{"formula": "Cr3Si5B", "sg": "Pmmm", "xc": "DFT-r2SCAN", "net magnetic moment μ [μB/atom]": 0.0}
{"formula": "Ce2ZrO6", "sg": "C2/c", "xc": "DFT-HSE06", "computed bandgap [eV]": 3.6}
{"formula": "CeB₂C₂", "sg": "P4/mbm, tetragonal", "xc": "DFT-r2SCAN", "largest local moment [μB]": 0.80, "spontaneous magnetization [T]": 0.00, "spin polarization ratio at the Fermi energy (absolute value) [%]": 0.00, "energy by which FM order is favored over the best competing order [meV per magnetic atom]": -8, "observed": "ordered moment 1.5 μB (for Ce, 4.7 K, neutron powder diffraction)"}
{"formula": "Bi₂₃MoSe₃₀S₆", "sg": "Cm, monoclinic", "xc": "r²SCAN+rVV10", "shear modulus G [GPa]": 17, "E [GPa]": 42}
{"formula": "Mg₂AlB₂", "sg": "Cmmm, orthorhombic", "xc": "DFT-r2SCAN", "net magnetic moment μ [μB/atom]": 0.0}
{"formula": "(SF₆)(F₂)", "sg": "C2/m, monoclinic", "xc": "r²SCAN+rVV10", "formation energy [eV/atom]": -1.5}
{"formula": "SrZrO3", "sg": "Pnma", "case": "(100) surface", "xc": "DFT-r2SCAN", "remark": "on (100), nearest to O and Zr", "EFS(H₂ dissociation, adjacent fragments, r²SCAN) [eV]": -0.39}
{"formula": "Sc₃AsS₃", "sg": "Pm-3m, cubic", "xc": "DFT-r2SCAN", "shear modulus G [GPa]": 60, "E [GPa]": 147}
{"formula": "CuGe₃SbTe", "sg": "P3m1, trigonal", "xc": "r²SCAN+rVV10", "bulk modulus K [GPa]": 62}
{"formula": "K3Mn2H2F5", "sg": "Immm", "case": "(001) surface, against: CdTe", "xc": "HSE06, as a correction to r²SCAN+rVV10", "ionisation energy calculated with HSE06 [eV]": 3.73, "E_vac − EC (HSE06) [eV]": -0.93}
{"formula": "TiFeGe", "sg": "Pnma, orthorhombic", "xc": "DFT-r2SCAN", "ρ_calc [g/cm^3]": 6.83, "decomposition energy (negative if stable) [meV/atom]": -46, "cohesive energy Ec [eV/atom]": 4.92, "D(EF) [per eV per atom]": 0.25}
{"formula": "Ca₃MgSnTe₅", "sg": "P3m1, trigonal", "xc": "G0W0 from r²SCAN (with r²SCAN's spin-orbit coupling added)", "computed direct QP gap (G₀W₀+SOC) [eV]": 1.55, "computed ΔEg (direct minus fundamental, SOC-corrected G0W0) [eV]": 0.00}